DFT results

rVV10 run on GaIn3Se3S (Pm) finished: G_Hill = 14.92 GPa, Hill Young's modulus E_H = 38.14 GPa, ν (Hill average) = 0.278
DFT-PBEsol run on Al5Pt11 (P2/m), Va_Pt× (site 1 of 7), 32-atom cell, Pt-rich finished: defect formation enthalpy ΔH_f = 1.92 eV
BEEF-vdW run on AgCu2Ni4Co5 (Cm) finished: calculated band gap E_g = 0.00 eV
r2SCAN+rVV10 run on LaSrTeSe(11-20) slab (R3m), 6.6 Å film finished: calculated band gap E_g = 0.00 eV
DFT-PBEsol run on ScMo2Al4 (I4/mmm) finished: calculated band gap E_g = 0.00 eV
SOGGA run on WTi2Si2, (101) surface slab, about 11 Å thick (on the ordered crystal's own axes), with Hf for the outermost Ti finished: work function Φ = 3.76 eV
DFT-PBEsol run on Co2PdNi4 (R3m) finished: volume per atom = 11.1 Å^3/atom
r2SCAN+D3(BJ)-ATM run on CrVO4-type aluminum orthophosphate, Sn_P, 1 in 8 finished: M_tot per cell = 1 Bohr magnetons, largest local magnetic moment (spin contribution) = 0.314 Bohr magnetons
DFT-PBEsol run on Cr2Co5Ir (I4/mmm) (remark: doubtful) finished: D(E) averaged from about 0.4 eV below to about 0.4 eV above E_F = 1.179 states/eV per atom, spin polarisation in the vicinity of the Fermi level = -35.61 %, G_Hill = 172.4 GPa, Hill Young's modulus E_H = 412.9 GPa, frequency of the highest optical mode at Γ in the computed cell = 299.0 cm^-1, largest local magnetic moment (spin contribution) = 1.453 Bohr magnetons
PBEsol+U+SOC run on β-PbO2 (P42/mnm), Fe substituting for Pb, 1 in 8 finished: calculated energy separation between the highest filled and lowest empty states = 0.000 eV
OFR2 run on Sn4AgIr3Ba2 (C222), Al_Sn (site 1 of 3), 1 in 12 (remark: doubtful: it includes the strain energy of another functional's geometry) finished: energy of substitution = -0.07 eV
mBEEF run on SnCo2Mn (P4/mmm), Co_Sn×, 32-atom cell, from the pure elements (remark: doubtful: it includes the strain energy of another functional's geometry) finished: defect formation enthalpy ΔH_f = 0.17 eV
vdW-DF-cx run on Ba2MnAs2O8 (P-1) finished: largest local magnetic moment (spin contribution) = 4.509 Bohr magnetons
DFT-PBEsol run on Pd2Co3 (P3m1), Ag_Pd (site 2 of 4), 8.33% Ag finished: D(E) averaged from about 0.4 eV below to about 0.4 eV above E_F = 0.977 states/eV per atom, spin polarisation in the vicinity of the Fermi level = -62.89 %, M_tot per cell = 34.84 Bohr magnetons, largest local magnetic moment (spin contribution) = 1.933 Bohr magnetons
DFT-PBEsol run on Sn2Al2Ba3, (100) surface slab, about 11 Å thick, with Cd for the outermost Al finished: work function Φ = 3.18 eV
MS-B86bl run on GaSeF (Pnnm), free-standing 2D crystal, 2 layers finished: CBM depth below vacuum = 4.41 eV
DFT-HSE06 run on wolframite-type scandium orthoniobate(010) slab (P2/c), 17.0 Å film finished: calculated band gap E_g = 5.27 eV; vs experiment: bulk ScNbO4 (monoclinic wolframite-type, P2/c): band gap = 4.8 eV (powder, UV-vis diffuse reflectance)
DFT-r2SCAN run on Bi3SbAsSe2 (P-1) finished: D(E) averaged from about 0.4 eV below to about 0.4 eV above E_F = 0.302 states/eV per atom, mixing enthalpy with respect to C2/m Bi3Sb2Se2 and C2/m Bi3As2Se2 = 7.474 meV/atom
DFT-PBEsol run on MgZn2Te3 (I-4m2), neutral Te vacancy (next to 4 Zn), 30-atom cell finished: calculated maximum gap around the Fermi energy = 1.565 eV, calculated energy separation between the highest filled and lowest empty states = 1.565 eV
optB88-vdW run on NiHf4Ge4 (C2/m), Zr_Hf (14-fold site), 1 in 12 finished: D(E) averaged from about 0.4 eV below to about 0.4 eV above E_F = 0.449 states/eV per atom
vdW-DF3-opt1 run on Ba2Zn (I4/mmm), (110) surface, 14.3 Å film finished: calculated band gap E_g = 0.00 eV
DFT-HSE06 run on NiLu(010) slab (Pnma), 8.0 Å film finished: D(E) averaged from about 0.2 eV below to about 0.2 eV above E_F = 0.541 states/eV per atom
DFT-HSE06 run on Ca4Ag2InGa (R-3m), (11-20) surface, 5.2 Å film finished: calculated band gap E_g = 0.00 eV
DFT-PBEsol run on CdSnO3 (R3c) finished: minimum optical phonon frequency ω_min at the Γ point (imaginary modes negative) = 93.41 cm^-1
DFT-r2SCAN run on Y6Ge2Se3S (P-1), Va_Se× (site 2 of 2), 36-atom cell finished: D(E) averaged from about 0.4 eV below to about 0.4 eV above E_F = 0.301 states/eV per atom
DFT-HSE06 run on In3Se(10-10) slab (R-3m), 3.4 Å film (remark: doubtful) finished: work function Φ = 4.34 eV
DFT-HSE06 run on rock-salt magnesium selenide (Fm-3m) finished: direction-averaged hole mass m_h (harmonic mean) = 0.367 m0, G_Hill = 45.47 GPa, Hill Young's modulus E_H = 111.0 GPa, stiffness matrix element C11 = 125.2 GPa, stiffness matrix element C12 = 36.87 GPa, stiffness matrix element C44 = 46.37 GPa
DFT-r2SCAN run on In3Au4Sb (Pmm2), Ag_Au (next to 2 Au, 3 In and 4 Sb), 1 in 16 finished: D(E) averaged from about 0.4 eV below to about 0.4 eV above E_F = 0.322 states/eV per atom
DFT (LDA) run on Al2GaN2P(11-20) slab (P3m1), 10.0 Å film finished: CBM depth below vacuum = 4.44 eV
DFT-HSE06 run on NaHgF3 (R3c), (11-20) surface, 11.7 Å film finished: calculated minimum direct band gap = 3.810 eV
r2SCAN+D3(BJ) run on TiAl4GeO10 (Amm2), Va_O× (next to 3 Al and 1 Ti), 48-atom cell, from the pure elements finished: defect formation enthalpy ΔH_f = 6.95 eV
HISS run on AlAg2Te3 (Cc) finished: D(E) averaged from about 0.4 eV below to about 0.4 eV above E_F = 0.398 states/eV per atom